Computed values

| Formula | Space group | Case | experimental value | Theory | Remark | Surface energy [J/m²] |
|---|---|---|---|---|---|---|
| hexagonal ordered Hf0.25Zr0.75 | P6_3/mmc, No. 194 | (0001) slab, film 10.2 angstroms in thickness | - | PET-MAD-S 1.6 (machine-learned potential) | - | 1.86 |
| orthorhombic In3PAs2 | Imm2, No. 44 | (010) slab, film 6.4 angstroms in thickness | - | PET-OMat-S (machine-learned potential) | - | 0.49 |
| orthorhombic Co2PtAl | Pmmm, No. 47 | (110) slab, film 8.5 angstroms in thickness | - | SevenNet-l3i5 (machine-learned potential) | - | 1.64 |
| bcc Fe | - | (001) slab, film 7.1 angstroms in thickness | Fe (Im-3m): mean surface energy = 2.475 J/m² (extrapolated to 0 K, from the liquid's surface tension) | PBEsol | doubtful: it includes the strain energy of another functional's geometry | 2.96 |
| zinc-blende CdS | F-43m, No. 216 | (110) slab, film 12.4 angstroms in thickness | - | r2SCAN | - | 0.46 |
| orthorhombic Ta2TiC3 | Immm, No. 71 | (001) slab, film 14.1 angstroms in thickness | - | PBE | - | 3.65 |
| orthorhombic KCNS | - | (010) slab, film 16.4 angstroms in thickness | - | PBEsol | - | 0.18 |
| ZrNb2 | Fmmm | (010) surface, 19.7 Å film | - | PBEsol | doubtful: it includes the strain energy of another functional's geometry | 1.92 |
| monoclinic PtPdCu2 | C2/m, No. 12 | (010) slab, film 8.2 angstroms in thickness | - | PBE | - | 1.72 |
| rutile WO2 | - | (001) slab, film 4.1 angstroms in thickness | - | PBE | - | 1.71 |
| In3NPAs | P3m1 | (11-20) surface, 8.0 Å film | - | PBE | doubtful: it includes the strain energy of another functional's geometry | 0.32 |
| orthorhombic FePtNi2 | Imma, No. 74 | (110) slab, film 4.2 angstroms in thickness | - | PBEsol | - | 2.08 |
| rhombohedral LiScS2 | R-3m, No. 166 | (11-20) slab, film 7.4 angstroms in thickness | - | PET-OMat-S+D3(BJ) (machine-learned potential) | - | 1.14 |
| TiRu2Cu | P4/mmm | (110) surface, 8.7 Å film | - | LDA | doubtful: it includes the strain energy of another functional's geometry | 2.34 |
| rock-salt AgCl | Fm-3m, No. 225 | (001) slab, film 14.0 angstroms in thickness | - | r2SCAN | doubtful: it includes the strain energy of another functional's geometry | 0.25 |
| cubic ZrC | - | (001) slab, film 14.0 angstroms in thickness | ZrC (Fm-3m): mean surface energy = 0.9 J/m² | r2SCAN+rVV10 | doubtful: it includes the strain energy of another functional's geometry | 1.97 |
| Pd | - | (111) slab, film 13.4 angstroms in thickness | Pd (fcc, Fm-3m): mean surface energy = 2.1 J/m² | PBEsol | - | 1.73 |
| orthorhombic CSi3 | Fmm2, No. 42 | (100) slab, film 10.2 angstroms in thickness | - | PBE | - | 1.11 |
| rhombohedral MgAu2TiGe2 | R3m, No. 160 | (11-20) slab, film 4.3 angstroms in thickness | - | PBE | doubtful: it includes the strain energy of another functional's geometry | 1.06 |
| monoclinic InGaAl2N4 | Cm, No. 8 | (010) slab, film 8.1 angstroms in thickness | - | r2SCAN | - | 1.91 |
| PbRuO4 | P-421m | (100) surface, 4.7 Å film | - | PBE | - | 0.27 |
| trigonal LiInTe2 | P3m1, No. 156 | (11-20) slab, film 4.5 angstroms in thickness | - | PET-MAD-S 1.6 (machine-learned potential) | - | 0.22 |
| orthorhombic Al2GaPAs2 | Imm2, No. 44 | (100) slab, film 4.0 angstroms in thickness | - | PET-OMat-S (machine-learned potential) | - | 0.56 |
| monoclinic ordered Zr0.5Ti0.5O2 | C2/m, No. 12 | (100) slab, film 15.4 angstroms in thickness | - | PBEsol | doubtful: it includes the strain energy of another functional's geometry | 1.28 |
| tetragonal Cs2CdF4 | I4/mmm, No. 139 | (001) slab, film 7.4 angstroms in thickness | - | vdW-DF-cx | doubtful: it includes the strain energy of another functional's geometry | 0.21 |
| cubic Cr3Si | Fm-3m, No. 225 | (110) slab, film 8.0 angstroms in thickness | - | r2SCAN | doubtful: it includes the strain energy of another functional's geometry | 2.29 |
| rutile GeO2 | - | (001) slab, film 4.3 angstroms in thickness | - | PBEsol | - | 2.48 |
| rhombohedral ordered Ga0.5Al0.5Sb | R3m, No. 160 | (11-20) slab, film 11.0 angstroms in thickness | - | PBEsol+D3 | doubtful: it includes the strain energy of another functional's geometry | 0.76 |
| hexagonal antiperovskite NaBa3N | - | (11-20) slab, film 16.7 angstroms in thickness | - | r2SCAN+D3(BJ) | doubtful: it includes the strain energy of another functional's geometry | 0.35 |
| tetragonal ordered Cs0.5Li0.5Br | P4/nmm, No. 129 | (100) slab, film 10.5 angstroms in thickness | - | PET-MAD-S 1.6 (machine-learned potential) | - | 0.19 |
| rhombohedral MgAl | R-3m, No. 166 | (11-20) slab, film 9.2 angstroms in thickness | - | r2SCAN | - | 0.74 |
| RuRhGa2 | Fm-3m | (110) surface, 8.5 Å film | - | MACE-MPA-0 (machine-learned potential) | - | 1.59 |